[PET-MAD-S 1.6 (machine-learned potential)] orthorhombic BaMgAg2Au [No. 44] (remark: without LO-TO splitting): maximum zone-center phonon frequency (no LO-TO splitting) = 203 cm-1
[WC] orthorhombic K3RbCl4F4 [No. 38] (remark: doubtful: it includes the strain energy of another functional's geometry): mixing enthalpy with respect to I4/mmm RbClF and I4/mmm KClF = 3.953 meV/atom
[DFT (PBEsol)] Li2HgSnSeTe3 [Cm]: formation enthalpy = -0.50 eV/atom
[r2SCAN meta-GGA] monoclinic Al4N3Sb [No. 6]: density = 3.723 g cm⁻³, average distance from each atom to its closest neighbor = 1.952 Å, lattice parameter along the a axis = 5.090 Å, unit-cell parameter b = 3.216 Å, c = 7.407 Å, β (conventional cell) = 91.25 °
[HSE06 hybrid DFT] monoclinic YLuNb2O8 [No. 8]: average Y-site bond length (6 nearest neighbors) = 2.251 Å
[HSE06 hybrid DFT] BaSrPtGa [R3m], at 2 GPa: calculated electronic band gap = 0.00 eV
[PET-OMAD-S (machine-learned potential)] Au3Zn2Al [Cmmm]: formation enthalpy = -0.27 eV/atom
[TM] tetragonal CdMgO2 [No. 123]: average volume per atom = 11.7 A^3/atom
[BEEF-vdW] cubic MgScPdCu [No. 216]: average volume per atom = 17.2 A^3/atom
[SCAN+rVV10] tetragonal BeNaAgSiSe4 [No. 82]: average volume per atom = 22.5 A^3/atom
[DFT (PBEsol)] CaFe2HfO6 [R3] (remark: not the ground state; doubtful): average volume per atom = 10.7 A^3/atom
[PET-OMat-S (machine-learned potential)] trigonal Zr2Ni4ZnAl [No. 164]: c44 = 50.35 GPa, Hill-averaged Poisson ratio = 0.333, polycrystalline P-wave velocity = 5.485 km/s, polycrystalline transverse sound velocity = 2.742 km/s, Debye temperature from elastic constants = 374.5 K
[N12] tetragonal SnSiO4 [No. 82], -2.4% [100] uniaxial strain: average volume per atom = 18.3 A^3/atom
[HSE06 hybrid DFT] rhombohedral Y6WO12 [No. 148], +1.2% [0001] uniaxial strain: average volume per atom = 13.5 A^3/atom; vs observed: unstrained Y6WO12 (R-3): volume = 13.48 Å³/atom (diffraction)
[DFT (PBEsol)] tetragonal Pt2AgGa [No. 123]: formation enthalpy = -0.40 eV/atom
[DFT (PBEsol)] rhombohedral Ba2ZnSi [No. 160] (remark: without LO-TO splitting): maximum zone-center phonon frequency (no LO-TO splitting) = 293 cm-1
[r2SCAN meta-GGA] trigonal KSrRhF6 [No. 149], (11-20) plane strained biaxially by +1.5%: total energy per atom referenced to zero strain = 1.300 meV/atom, average of the two in-plane principal stresses (tension taken as positive) = 0.833 GPa
[r2SCAN meta-GGA] orthorhombic TaVN2 [No. 31]: calculated electronic band gap = 0.00 eV
[HSE06 hybrid DFT] hexagonal ZrV2B6 [No. 191], fixed NbV2B6 cell: calculated electronic band gap = 0.00 eV
[DFT (PBEsol)] Ti6PdSn2 [P-62m]: lowest optical phonon frequency at Γ (imaginary shown as negative) = 101.2 cm-1
[SevenNet-l3i5 (machine-learned potential)] orthorhombic MoNi2 [No. 63]: formation enthalpy = -0.14 eV/atom
[r2SCAN meta-GGA] tetragonal Pd2AgSn [No. 123], fixed Au2AgSn cell: average distance from each atom to its closest neighbor = 2.857 Å, average Pd-site bond length (10 nearest neighbors) = 2.949 Å
[SevenNet-0 (machine-learned potential)] trigonal KNaHfF6 [No. 149] (remark: without LO-TO splitting): maximum zone-center phonon frequency (no LO-TO splitting) = 559 cm-1
[DFT (PBEsol)] cubic SrCaAuSb [No. 216], +0.75% [100] uniaxial strain: calculated electronic band gap = 0.36 eV
[HSE06 hybrid DFT] orthorhombic AgHg2BSe2S2 [No. 31]: average distance between each Se atom and its closest neighbour = 2.084 Å
[r2SCAN+D4] monoclinic Ga3AlN3Sb [No. 8], (001) plane strained biaxially by -2.4%: mean density of states in a window of roughly ±0.2 eV centred on EF = 0.041 states/eV per atom, total energy per atom referenced to zero strain = 9.640 meV/atom, average of the two in-plane principal stresses (tension taken as positive) = -4.584 GPa
[optB86b-vdW] tetragonal Sn9Si [No. 82]: average volume per atom = 34.0 A^3/atom
[DFT-LDA] cubic Ti2Rh [No. 227]: mean density of states in a window of roughly ±0.2 eV centred on EF = 1.763 states/eV per atom
[DFT-LDA] rhombohedral Zr2InC [No. 160]: mean density of states in a window of roughly ±0.2 eV centred on EF = 0.311 states/eV per atom, average band velocity magnitude at EF = 5.270 10⁵ m/s
[r2SCAN meta-GGA] rhombohedral AuSbSe2 [No. 166]: formation enthalpy = -0.06 eV/atom
[r2SCAN meta-GGA] tetragonal Cs2SnCl5Br [No. 107] (remark: doubtful): harmonic average of the effective mass of holes over crystal directions = 1.507 m₀
[B3LYP] tetragonal YGa3Al2N6 [No. 115], fixed ScGa3Al2N6 cell: calculated electronic band gap = 3.44 eV